{"formula": "ZrP2", "sg": "No. 191", "xc": "optB88-vdW", "cell volume per atom [A^3/atom]": 16.8, "lab value": "ZrP2 (Pnma): volume 16.69 Å³/atom (diffraction)"}
{"formula": "HfZr2N3", "sg": "P-3m1", "case": "+2.25% uniaxial strain along [0001]", "xc": "CHGNet 0.3.0 (machine-learned potential)", "cell volume per atom [A^3/atom]": 12.1}
{"formula": "Ta2VNb3C6", "sg": "No. 12", "case": "biaxial ε∥ = +2.25%, (100) plane", "xc": "PET-OMAD-S (machine-learned potential)", "cell volume per atom [A^3/atom]": 11.0}
{"formula": "SrCdSn2", "sg": "No. 38", "xc": "DFT (PBEsol)", "cell volume per atom [A^3/atom]": 29.5}
{"formula": "LaScO3", "sg": "No. 156", "xc": "DFT (PBEsol)", "cell volume per atom [A^3/atom]": 13.6, "lab value": "LaScO3 (Pnma): volume 13.31 Å³/atom (diffraction)"}
{"formula": "LiBiTi2O6", "sg": "No. 123", "xc": "SevenNet-0+D3(BJ) (machine-learned potential)", "cell volume per atom [A^3/atom]": 11.5}
{"formula": "MoV3Se8", "sg": "No. 12", "case": "biaxial ε∥ = -1.6%, (001) plane", "xc": "DFT (PBEsol)", "cell volume per atom [A^3/atom]": 18.0}
{"formula": "rock-salt TiN", "sg": "No. 225", "case": "under uniaxial strain of -0.5% in the [110] direction", "xc": "MEAM (force field)", "cell volume per atom [A^3/atom]": 9.5, "lab value": "unstrained TiN (Fm-3m): volume 9.51 Å³/atom (diffraction)"}
{"formula": "Lu2CdSe4", "sg": "No. 227", "case": "biaxial ε∥ = +1.5%, (110) plane", "xc": "PET-OMat-S (machine-learned potential)", "cell volume per atom [A^3/atom]": 28.6}
{"formula": "Ga2AlAs3", "sg": "Imm2", "xc": "SevenNet-0 (machine-learned potential)", "cell volume per atom [A^3/atom]": 23.7}
{"formula": "Au2BiAlO4", "sg": "No. 164", "xc": "DFT (PBEsol)", "cell volume per atom [A^3/atom]": 13.7}
{"formula": "BiPb2NbO6", "sg": "No. 25", "xc": "DFT (PBEsol)", "cell volume per atom [A^3/atom]": 16.7}
{"formula": "Cu4In3Sn", "sg": "No. 25", "case": "under uniaxial strain of +1% in the [100] direction", "xc": "DFT (PBE)", "cell volume per atom [A^3/atom]": 18.5}
{"formula": "Mo2NbN3", "sg": "No. 174", "xc": "DFT (PBEsol)", "cell volume per atom [A^3/atom]": 10.8}
{"formula": "TiWCo3Al3", "sg": "No. 166", "xc": "DFT (r2SCAN)", "cell volume per atom [A^3/atom]": 13.4}
{"formula": "Na2YAuCl6", "sg": "No. 225", "xc": "SevenNet-0 (machine-learned potential)", "cell volume per atom [A^3/atom]": 30.4}
{"formula": "LuTaO4", "sg": "P-4m2", "xc": "DFT (PBE)", "cell volume per atom [A^3/atom]": 11.5, "lab value": "LuTaO4 (P2/c): volume 11.92 Å³/atom (diffraction)"}
{"formula": "CoNi3Ge2Si2", "sg": "Pm", "xc": "DFT (PBEsol)", "cell volume per atom [A^3/atom]": 12.4}
{"formula": "β-SiBr4", "case": "under uniaxial strain of -1.5% in the [001] direction", "xc": "rev-vdW-DF2", "cell volume per atom [A^3/atom]": 32.4, "lab value": "unstrained SiBr4 (P21/c): volume 33.91 Å³/atom (147 K, diffraction)"}
{"formula": "ZrSiSe", "sg": "No. 129", "xc": "DFT (r2SCAN)", "cell volume per atom [A^3/atom]": 18.6, "lab value": "volume 18.30 Å³/atom (diffraction)"}
{"formula": "ThCr2B6", "sg": "No. 71", "case": "under uniaxial strain of -1% in the [001] direction", "xc": "DFT (r2SCAN)", "cell volume per atom [A^3/atom]": 9.4, "lab value": "unstrained ThCr2B6 (Immm): volume 9.67 Å³/atom (diffraction)"}
{"formula": "MgZnO2", "sg": "R-3m", "xc": "LDA+U", "cell volume per atom [A^3/atom]": 9.2}
{"formula": "PbHfO2S", "sg": "No. 123", "xc": "DFT (PBE)", "cell volume per atom [A^3/atom]": 17.7}
{"formula": "Cu6SnGe", "sg": "No. 25", "xc": "PET-OMAD-S (machine-learned potential)", "cell volume per atom [A^3/atom]": 13.0}